Calculated properties

## w-BN (P63mc)
PBEsol on HSE06 bands with spin–orbit coupling results
hole drift mobility μp (⊥ c, T = 300 K): 552.8 cm²/Vs
mobility of holes in the c direction at 300 K: 361.2 cm²/Vs
average μh in the strain plane at 300 K: 457.0 cm²/Vs
μh,⊥ (⊥ to strained plane, T = 300 K): 552.8 cm²/Vs
observed: BN (cubic, F-43m): hole mobility = 500 cm²/(V s) (300 K, p-type, acceptor concentration 5e18 cm-3), hole mobility = 500 cm²/(V s) (300 K), hole mobility = 500 cm²/(V s) (5e+18 carriers per cm³, Hall mobility, p-type)

## gallium aluminum nitride GaAl₂N₃ (I4/mmm)
PBEsol on HSE06 bands with spin–orbit coupling results
hole drift mobility μp (⊥ c, T = 300 K): 122.2 cm²/Vs
mobility of holes in the c direction at 300 K: 166.6 cm²/Vs
average μh in the strain plane at 300 K: 144.4 cm²/Vs
μh,⊥ (⊥ to strained plane, T = 300 K): 122.2 cm²/Vs

## ordered Mg₀.₅Zn₀.₅S₀.₅Se₀.₅ (P3m1)
PBEsol on HSE06 bands with spin–orbit coupling results
hole drift mobility μp (⊥ c, T = 300 K): 30.74 cm²/Vs
mobility of holes in the c direction at 300 K: 5.750 cm²/Vs
average μh in the strain plane at 300 K: 30.74 cm²/Vs
μh,⊥ (⊥ to strained plane, T = 300 K): 5.750 cm²/Vs

## ScAl2N3 (I-4m2)
PBEsol on HSE06 bands with spin–orbit coupling results
hole drift mobility μp (⊥ c, T = 300 K): 18.57 cm²/Vs
mobility of holes in the c direction at 300 K: 26.84 cm²/Vs
hole mobility along the stress direction at 300 K: 18.57 cm²/Vs
μp (⊥ stress, avg., 300 K): 22.70 cm²/Vs

## AlBAs₂ (P4̄m2)
PBEsol on HSE06 bands with spin–orbit coupling results
hole drift mobility μp (⊥ c, T = 300 K): 874.4 cm²/Vs
hole mobility along the stress direction at 300 K: 874.4 cm²/Vs

## zinc silicon nitride (R3m)
PBEsol on HSE06 bands with spin–orbit coupling results
hole drift mobility μp (⊥ c, T = 300 K): 69.33 cm²/Vs
average μh in the strain plane at 300 K: 69.33 cm²/Vs

## HfSiC₂ (P3m1)
PBEsol on HSE06 bands with spin–orbit coupling results
hole drift mobility μp (⊥ c, T = 300 K): 33.58 cm²/Vs
mobility of holes in the c direction at 300 K: 17.46 cm²/Vs
hole mobility along the stress direction at 300 K: 33.58 cm²/Vs
μp (⊥ stress, avg., 300 K): 25.52 cm²/Vs

## wurtzite AlN (P63mc)
PBEsol on HSE06 bands with spin–orbit coupling results
hole drift mobility μp (⊥ c, T = 300 K): 26.53 cm²/Vs
mobility of holes in the c direction at 300 K: 153.3 cm²/Vs
average μh in the strain plane at 300 K: 26.53 cm²/Vs
μh,⊥ (⊥ to strained plane, T = 300 K): 153.3 cm²/Vs
observed: hole mobility = 14 cm²/(V s) (wurtzite, 300 K, intrinsic), hole mobility = 14 cm²/(V s) (298 K)

## BeZnSeTe (R3m)
PBEsol on HSE06 bands with spin–orbit coupling results
hole drift mobility μp (⊥ c, T = 300 K): 315.6 cm²/Vs
mobility of holes in the c direction at 300 K: 93.90 cm²/Vs
hole mobility along the stress direction at 300 K: 93.90 cm²/Vs
μp (⊥ stress, avg., 300 K): 315.6 cm²/Vs

## ordered AlP₀.₅Sb₀.₅ (P4̄m2)
PBEsol on HSE06 bands with spin–orbit coupling results
hole drift mobility μp (⊥ c, T = 300 K): 763.6 cm²/Vs
mobility of holes in the c direction at 300 K: 435.2 cm²/Vs
hole mobility along the stress direction at 300 K: 435.2 cm²/Vs
μp (⊥ stress, avg., 300 K): 763.6 cm²/Vs

## 2H-SiC (P63mc)
PBEsol on HSE06 bands with spin–orbit coupling results
hole drift mobility μp (⊥ c, T = 300 K): 141.1 cm²/Vs
mobility of holes in the c direction at 300 K: 119.2 cm²/Vs
average μh in the strain plane at 300 K: 130.2 cm²/Vs
μh,⊥ (⊥ to strained plane, T = 300 K): 141.1 cm²/Vs
observed: SiC (4-layer polytype, P63mc): hole mobility = 120 cm²/(V s) (300 K, handbook's upper value for pure samples); SiC (4H, P63mc): hole mobility = 120 cm²/(V s) (in the basal plane, 298 K), hole mobility = 115 cm²/(V s) (along c, 298 K, light doping, 1e14 cm-3)

## ordered In₀.₅Al₀.₅P (P4̄m2)
PBEsol on HSE06 bands with spin–orbit coupling results
hole drift mobility μp (⊥ c, T = 300 K): 185.4 cm²/Vs
mobility of holes in the c direction at 300 K: 178.8 cm²/Vs
hole mobility along the stress direction at 300 K: 185.4 cm²/Vs
μp (⊥ stress, avg., 300 K): 182.1 cm²/Vs

## wurtzite zinc monosulfide
PBEsol on HSE06 bands with spin–orbit coupling results
hole drift mobility μp (⊥ c, T = 300 K): 45.93 cm²/Vs
mobility of holes in the c direction at 300 K: 30.83 cm²/Vs
average μh in the strain plane at 300 K: 45.93 cm²/Vs
μh,⊥ (⊥ to strained plane, T = 300 K): 30.83 cm²/Vs
observed: ZnS (phase not stated): hole mobility = 10 cm²/(V s) (300 K, high purity), hole mobility = 10 cm²/(V s) (single crystal, 300 K); ZnS (β, zincblende, F-43m): hole mobility = 10 cm²/(V s)

## Zr₂N₂S (P3̄m1)
PBEsol on HSE06 bands with spin–orbit coupling results
hole drift mobility μp (⊥ c, T = 300 K): 196.3 cm²/Vs
mobility of holes in the c direction at 300 K: 233.5 cm²/Vs
average μh in the strain plane at 300 K: 196.3 cm²/Vs
μh,⊥ (⊥ to strained plane, T = 300 K): 233.5 cm²/Vs

## B₂NP (P3m1)
PBEsol on HSE06 bands with spin–orbit coupling results
remark: doubtful
hole drift mobility μp (⊥ c, T = 300 K): 528.4 cm²/Vs
hole mobility along the stress direction at 300 K: 528.4 cm²/Vs
μp (⊥ stress, avg., 300 K): 410.6 cm²/Vs

## GaAlN2 (R3m)
PBEsol on HSE06 bands with spin–orbit coupling results
hole drift mobility μp (⊥ c, T = 300 K): 83.22 cm²/Vs
mobility of holes in the c direction at 300 K: 16.11 cm²/Vs
hole mobility along the stress direction at 300 K: 83.22 cm²/Vs
μp (⊥ stress, avg., 300 K): 49.67 cm²/Vs
observed: Al0.5Ga0.5N (alloy, wurtzite, P63mc): hole mobility = 2.7 cm²/(V s) (film, 2.2e+17 carriers per cm³, p-type, Mg-doped, on AlN/sapphire template)